DFT results

r²SCAN+rVV10 predicts that rhombohedral NaIrSe2 [R-3m, rhombohedral] has a formation energy of -0.7 eV per atom.
r²SCAN+rVV10 predicts that orthorhombic Cs2Pt3Se4 [Fmmm, orthorhombic] has a formation energy of -0.8 eV per atom.
r2SCAN predicts that tetragonal Ca2Bi [I4/mmm, tetragonal] has a formation energy of -0.9 eV per atom.
r2SCAN gives monoclinic Mn6FePtGe [Pm, monoclinic] a formation energy of -0.2 eV per atom.
r2SCAN gives β-ReCl4 [P2/c] a formation energy of -0.8 eV per atom.
r²SCAN+rVV10 gives PaSb2 [P4/nmm] a formation energy of -0.6 eV per atom.
r²SCAN+rVV10 predicts that KMoN6 [R-3m] has a formation energy of -0.2 eV per atom.
PBE gives diopside (calcium magnesium disilicate) (ISPIN = 1) a formation energy of -2.9 eV per atom. Experiment gives CaMgSi2O6 (diopside, C2/c) a formation enthalpy of -3206.2 kJ/mol, or -3.323 eV/atom (298 K).
r2SCAN predicts that TiIrP [F-43m] has a formation energy of -1.1 eV per atom.
r2SCAN gives Fe3Co4Ir [Im-3m] a formation energy of -0.1 eV per atom.
r²SCAN+D4 predicts that triclinic N2H8S2O5 [P1, triclinic] has a formation energy of -0.8 eV per atom. Measurements on N2H8S2O5 (phase not stated) find a formation enthalpy of -302.1 kcal/mol.
r2SCAN predicts that tetragonal TaV3C4 [I4/mmm, tetragonal] has a formation energy of -0.5 eV per atom.
r²SCAN+rVV10 predicts that ZrCuSiAs-type LaZnAsO has a formation energy of -2.1 eV per atom.
r²SCAN+U predicts that orthorhombic Cs2Co2O5 [Cmce, orthorhombic] has a formation energy of -1.2 eV per atom.
r2SCAN gives Tl2PbTe2 [R-3m] a formation energy of -0.4 eV per atom.
r2SCAN gives triclinic Ra2BaUO6 [P-1, triclinic] a formation energy of -3.2 eV per atom.
r2SCAN gives monoclinic KCuAu2S2 [C2/m, monoclinic] a formation energy of -0.5 eV per atom.
r²SCAN+D4 gives Hg9O6Br2 [P-1] a formation energy of -0.4 eV per atom.
PBE gives orthorhombic silylsodium (NaSiH3) [Pnma, orthorhombic] a formation energy of 0.0 eV per atom.
r2SCAN gives orthorhombic TlCuZrS3 [Cmcm, orthorhombic] a formation energy of -1.2 eV per atom.
r²SCAN+rVV10 predicts that orthorhombic LiMnS2 [Pnnm, orthorhombic] has a formation energy of -1.2 eV per atom.
PBE gives orthorhombic NaIrPtB2 [Fdd2, orthorhombic] a formation energy of -0.4 eV per atom.
r2SCAN gives rhombohedral Ti2SnB [R-3m, rhombohedral] a formation energy of -0.6 eV per atom.
r2SCAN gives orthorhombic WOsGe [Pnma, orthorhombic] a formation energy of 0.3 eV per atom.
r2SCAN predicts that rhombohedral Ba2PrNbO6 [R-3, rhombohedral] has a formation energy of -3.3 eV per atom.
r2SCAN predicts that rhombohedral Li3Sn [R-3m, rhombohedral] has a formation energy of -0.4 eV per atom.
r2SCAN predicts that TaNiB [Pnma] has a formation energy of -0.7 eV per atom.
rev-vdW-DF2 predicts that orthorhombic antimony tritelluride (Sb2Te3) [Cmcm, orthorhombic] has a formation energy of 0.0 eV per atom. In experiments on Sb2Te3 (R-3m), the formation enthalpy is -58.9 kJ/mol (at 298 K, by electromotive force measurements).
r2SCAN predicts that orthorhombic Ti2AgAu [Pmm2, orthorhombic] (ISPIN = 1) has a formation energy of -0.1 eV per atom.
r2SCAN predicts that cubic TiTc3 [Fm-3m, cubic] has a formation energy of -0.3 eV per atom.
r²SCAN+rVV10 predicts that CaMnI4 [C2/m] has a formation energy of -1.3 eV per atom.
r²SCAN+rVV10 predicts that tetragonal Bi3O3SF [P4/nmm, tetragonal] has a formation energy of -1.4 eV per atom.